{"compound": "CaZn₂AlSi", "space_group": "#119", "system": "(1 0 0)-oriented surface, d_slab = 4.0 Å", "method": "PET-OMAD-S (machine-learned potential)", "surface energy σ [J/m^2]": 0.93}
{"compound": "In₂Al₄Te₅Se", "space_group": "#8", "method": "MS-B86bl", "hole conductivity effective mass (directional harmonic mean) [m_e]": 0.762}
{"compound": "Mg₂ZrRh", "space_group": "#216", "method": "HSE06 hybrid DFT", "density of electronic states g(E) within roughly 0.4 eV on either side of the Fermi level [states/eV per atom]": 0.751}
{"compound": "Hg₂ZnSTe₂", "space_group": "#156", "method": "PET-MAD-S 1.6 (machine-learned potential)", "K_0 [GPa]": 45}
{"compound": "MgCd₄Se₅", "space_group": "#8", "system": "(0 1 0)-oriented surface, d_slab = 6.4 Å", "method": "r2SCAN meta-GGA", "calculated direct gap E_g,dir [eV]": 2.122}
{"compound": "Sr₂CuFeO₃S", "space_group": "#129", "system": "(1 0 0)-oriented surface, d_slab = 5.8 Å", "method": "HSE06 hybrid DFT", "remark": "doubtful: a reported test of magnetic order or of stability may not show what is said of it", "magnetic moment per atom [μB per atom]": 0.62}
{"compound": "chalcopyrite ZnSnAs₂", "system": "gold at the tin position (Au_Sn), doped with 25% gold", "method": "vdW-DF-cx", "calculated highest occupied to lowest unoccupied eigenvalue gap [eV]": 0.000}
{"compound": "LaVO₃", "space_group": "#167", "system": "neutral lanthanum-on-vanadium antisite (La_V), cell size N_atoms = 30", "method": "DFT (PBEsol)", "remark": "not the ground state", "density of electronic states g(E) within roughly 0.4 eV on either side of the Fermi level [states/eV per atom]": 0.440, "spin polarization near E_F [%]": 74.22, "total magnetization of the cell [Bohr magnetons]": 9.947, "max. atomic spin moment m_s [Bohr magnetons]": 1.489}
{"compound": "Ca₃AuIn₃Ge₂", "space_group": "#157", "system": "neutral indium vacancy (V_In), cell size N_atoms = 27", "method": "HSE06 hybrid DFT", "density of electronic states g(E) within roughly 0.4 eV on either side of the Fermi level [states/eV per atom]": 0.221}
{"compound": "Y₂Pd₆B", "space_group": "#123", "system": "neutral palladium vacancy (V_Pd) (13-fold site), cell size N_atoms = 36", "method": "HSE06 hybrid DFT", "density of electronic states g(E) within roughly 0.4 eV on either side of the Fermi level [states/eV per atom]": 0.277}
{"compound": "HfCuGe2", "space_group": "P4/nmm", "method": "vdW-DF3-opt1", "calculated E_gap [eV]": 0.00, "expt.": "band gap = 0 eV (a metal, no gap)"}
{"compound": "La₃Zn₂", "space_group": "#139", "system": "(0 0 1)-oriented surface, d_slab = 9.5 Å", "method": "HSE06 hybrid DFT", "calculated E_gap [eV]": 0.00}
{"compound": "KAuI₄", "space_group": "#14", "system": "(0 0 1)-oriented surface, d_slab = 6.8 Å", "method": "HISS", "CBM depth below vacuum [eV]": 4.73}
{"compound": "HfTiSe₂Te₂", "space_group": "#8", "system": "ultrathin sheet, 1-layer slab", "method": "DFT (PBEsol)", "remark": "doubtful: it includes the strain energy of another functional's geometry", "enthalpy of formation [eV/atom]": -0.97}
{"compound": "CaMgAgGa", "space_group": "#216", "method": "HSEsol", "calculated E_gap [eV]": 0.00}
{"compound": "LiCrSe2", "space_group": "R-3m", "system": "(11-20) surface, 7.3 Å film", "method": "HSE06 hybrid DFT", "CBM depth below vacuum [eV]": 4.50}
{"compound": "Mg₄Pd₃Au", "space_group": "#166", "system": "neutral palladium vacancy (V_Pd) (site 2 of 2), cell size N_atoms = 32", "method": "HISS", "density of electronic states g(E) within roughly 0.4 eV on either side of the Fermi level [states/eV per atom]": 0.290}
{"compound": "Zr₂Ni₂Sn", "space_group": "#136", "system": "neutral nickel vacancy (V_Ni), 40 atoms per supercell, pure elements as reference", "method": "HSE06 hybrid DFT", "remark": "doubtful: it includes the strain energy of another functional's geometry", "defect formation enthalpy ΔH_f [eV]": 1.50}
{"compound": "SrHfO₃", "space_group": "#46", "method": "DFT (PBEsol)", "enthalpy of formation [eV/atom]": -3.34, "expt.": "SrHfO3 (Pnma): formation enthalpy = -1784 kJ/mol (298 K, Kubaschewski's thermochemical tables)"}
{"compound": "SnGe₄S₂Se₃", "space_group": "#160", "system": "(112̄0)-oriented surface, d_slab = 3.9 Å", "method": "r2SCAN meta-GGA", "remark": "doubtful: it includes the strain energy of another functional's geometry", "surface energy σ [J/m^2]": 0.10}
{"compound": "NiCu2Al", "space_group": "I-4m2", "system": "neutral Cu vacancy (site 1 of 2), 32-atom cell, from the pure elements", "method": "SevenNet-0 (machine-learned potential)", "defect formation enthalpy ΔH_f [eV]": 0.63}
{"compound": "BaI₄", "space_group": "#2", "system": "(1 0 0)-oriented surface, d_slab = 17.2 Å", "method": "optB88-vdW", "E_vac − E_VBM [eV]": 5.88}
{"compound": "Cd3S2Te", "space_group": "P3m1", "system": "(11-20) surface, 10.7 Å film", "method": "HISS+SOC", "CBM depth below vacuum [eV]": 3.88}
{"compound": "Cs2AgAuCl6", "space_group": "I4/mmm", "system": "(100) surface, 7.2 Å film", "method": "HISS+SOC", "calculated direct gap E_g,dir [eV]": 3.149}
{"compound": "CaThBr₆", "space_group": "#51", "system": "ultrathin sheet, 1-layer slab", "method": "r2SCAN+rVV10", "remark": "doubtful: a label or description may not fit the structure that was computed", "CBM depth below vacuum [eV]": 4.14}
{"compound": "tetragonal CaWO₄", "system": "yttrium at the calcium position (Y_Ca), doped with 25% yttrium", "method": "optB88-vdW", "total magnetization of the cell [Bohr magnetons]": 1, "max. atomic spin moment m_s [Bohr magnetons]": 0.282}
{"compound": "YSc₅P₆", "space_group": "#12", "system": "(0 1 0)-oriented surface, d_slab = 5.6 Å", "method": "HSE06 hybrid DFT", "E_vac − E_VBM [eV]": 4.46}
{"compound": "Ba₄CaTa₃O₁₂", "space_group": "#229", "system": "carbon at the oxygen position (C_O) (next to 1 Ta), doped with 8.33% carbon", "method": "TM", "density of electronic states g(E) within roughly 0.4 eV on either side of the Fermi level [states/eV per atom]": 0.282}
{"compound": "MgAg3Ga3", "system": "(10-11) film, about 13 Å thick (on the ordered crystal's own axes)", "method": "r2SCAN meta-GGA", "remark": "doubtful", "density of electronic states g(E) within roughly 0.2 eV on either side of the Fermi level [states/eV per atom]": 0.264}
{"compound": "TaMoS₃Se", "space_group": "#8", "method": "HISS", "calculated E_gap [eV]": 0.00}
{"compound": "Mg₂AgAlSe₄", "space_group": "#121", "system": "(1 0 0)-oriented surface, d_slab = 14.9 Å", "method": "HSE06 hybrid DFT", "average nearest-neighbour interatomic distance [Å]": 2.439, "z_max − z_min of the slab's atomic positions [Å]": 15.22, "minimum atomic pair distance r_min [Å]": 2.309}
{"compound": "In₄GaAlN₃As₃", "space_group": "#8", "method": "BEEF-vdW", "density of electronic states g(E) within roughly 0.4 eV on either side of the Fermi level [states/eV per atom]": 0.208, "formation energy referenced to the P31m phases of Ga₅AlN₃As₃ and In₅AlN₃As₃ [meV atom⁻¹]": -37.87}